Simulation summary

Q: What does r²SCAN give for Y5In3Al (space group P63/mcm)?
A: The electrons per atom (filled shells, Y 4d) is 2.0, the band centre from the Fermi level (filled shells, Y 4d) is -1.59 eV, the electrons per atom (filled shells, In 5s) is 1.2, the band centre from the Fermi level (filled shells, In 5s) is -5.57 eV, the electrons per atom (filled shells, In 5p) is 2.4 and the band centre from the Fermi level (filled shells, In 5p) is -1.58 eV.

Task: estimate the r²SCAN result for RuZn3 (space group I4/mmm).
Answer: volume 14 Å³ per atom
In experiments on it, the volume is 13.80 Å³/atom (293 K, diffraction).

Q: What does r²SCAN give for Mg4PdAu2 (space group R-3m)?
A: The states at Fermi level with spin-orbit coupling is 0.33 per eV per atom.

Task: estimate the r2SCAN shifted to the HSE06 gap result for CuAu-ordered GaAs0.5P0.5 (space group P-4m2).
Answer: theoretical onset above band gap 0.14 eV, onset of direct absorption at 10 per μm 2.97 eV, direct absorption at 589 nm 1.6 per μm and efficiency of an ideal solar cell 0.5 μm thick by direct absorption 19.7 %

Q: What does r²SCAN give for Ca2IrSi3 (space group Fmmm)?
A: The volume is 21 Å³ per atom.

Q: What does r²SCAN give for TiSbS2 (space group C2/c)?
A: The electrons per atom (filled shells, Ti 3d) is 2.8, the band centre from the Fermi level (filled shells, Ti 3d) is -3.22 eV, the electrons per atom (filled shells, Sb 5s) is 1.9, the band centre from the Fermi level (filled shells, Sb 5s) is -9.05 eV, the electrons per atom (filled shells, Sb 5p) is 2.8 and the band centre from the Fermi level (filled shells, Sb 5p) is -3.40 eV.

Q: What does r²SCAN give for YMgAu6 (space group C2/m)?
A: The interband ε2 (0.5 eV) is 76, the interband ε2 (0.75 eV) is 58, the interband ε2 (1 eV) is 42, the interband ε2 (1.25 eV) is 33, the interband ε2 (1.5 eV) is 24 and the interband ε2 (2 eV) is 11.

Task: estimate the r²SCAN result for ScHfZr2N (space group P4/mmm).
Answer: interband ε2 (0.5 eV) 79, interband ε2 (0.75 eV) 43, interband ε2 (1 eV) 29, interband ε2 (1.25 eV) 22, interband ε2 (1.5 eV) 18 and interband ε2 (2 eV) 14

Task: estimate the r²SCAN result for Ti7As2S2 (space group Imm2) (remark: metallic, and in good metals electrons carry most of the heat).
Answer: bulk over shear modulus 1.91, longitudinal sound speed 6.85 km/s, transverse sound speed 3.81 km/s, mean sound speed 4.24 km/s, Debye temperature 508 K and minimum lattice thermal conductivity 1.3 W/(m K)

Task: estimate the r²SCAN result for La6CoIrPt2 (space group R3).
Answer: states at the Fermi level per eV per atom of its element (La 5d) 0.71, states at the Fermi level per eV per atom of its element (La 4f) 0.072, states at the Fermi level per eV per atom of its element (Co 3d) 0.31, states at the Fermi level per eV per atom of its element (Ir 5d) 0.14 and states at the Fermi level per eV per atom of its element (Pt 5d) 0.073

Task: estimate the r²SCAN result for YAlTeO6 (space group P-31c).
Answer: mean Bader basin volume (Y) 12.8 Å³, mean Bader basin volume (Al) 3.2 Å³, mean Bader basin volume (Te) 8.3 Å³ and mean Bader basin volume (O) 13.7 Å³

Q: What does r²SCAN give for MgPdPtGa (space group F-43m)?
A: The energy of formation is -0.8 eV per atom.

Q: What does r²SCAN give for ScTi6Ge4 (space group R-3m)?
A: The volume is 17 Å³ per atom.

Q: What does r²SCAN give for CrFe2Ni (space group I-4m2)?
A: The interband ε2 (3 eV) is 24 and the interband ε2 (5 eV) is 7.3.

Q: What does r²SCAN give for MgZrAu4 (space group C2/m)?
A: The energy of formation is -0.6 eV per atom.

Q: What does r2SCAN+U give for YFe3(BO3)4 (space group P3121)?
A: The energy above hull is 15 meV/atom and the density is 4.11 g/cm³.

Q: What does HSE give for SbI2Cl (space group Imm2)?
A: The theoretical band gap is 2.3 eV.

Task: estimate the HSE result for Ra2SrNpO6 (space group P21/c).
Answer: theoretical least direct gap 4.36 eV

Q: What does r²SCAN give for Mn2GeC (space group P63/mmc)?
A: The electrons per atom (filled shells, C 2p) is 3.4 and the band centre from the Fermi level (filled shells, C 2p) is -5.26 eV.

Task: estimate the r²SCAN result for Ca5SnS6 (space group C2/m).
Answer: electrons per atom (filled shells, Sn 5s) 1.9, band centre from the valence band top (filled shells, Sn 5s) -4.84 eV, electrons per atom (filled shells, Sn 5p) 1.6, electrons per atom (filled shells, S 3p) 5.3 and band centre from the valence band top (filled shells, S 3p) -2.32 eV

Task: estimate the r²SCAN result for LaZn3Ga (space group I4mm).
Answer: states at the Fermi level per eV per atom of its element (La 5d) 0.86, states at the Fermi level per eV per atom of its element (La 4f) 0.083, states at the Fermi level per eV per atom of its element (Zn 3d) 0.009, states at the Fermi level per eV per atom of its element (Ga 4s) 0.033 and states at the Fermi level per eV per atom of its element (Ga 4p) 0.26

Task: estimate the r²SCAN result for La2MgAu4Sn (space group P-3m1).
Answer: plasma frequency 3.84 eV, rms Fermi velocity 3.95 ×10⁵ m/s, resistivity times mean free path 15.5 ×10⁻¹⁶ Ω m², lowest plasma frequency 3.21 eV, highest plasma frequency 4.12 eV and resistivity times mean free path along best axis 14.1 ×10⁻¹⁶ Ω m²

Task: estimate the r²SCAN result for Sc2CoNiAl (space group Imm2).
Answer: volume 16 Å³ per atom

Task: estimate the r2SCAN+rVV10 result for GdI3 (space group C2/m).
Answer: energy above hull 0.0 meV/atom, cohesive energy 3.75 eV/atom, density 5.15 g/cm³ and formation energy with spin-orbit coupling -1.574 eV/atom
As measured, GdI3 (R-3) has a density of 5.2 g/cm³ (single crystal, Ce-doped) and a formation enthalpy of -1.6 eV/atom (298 K).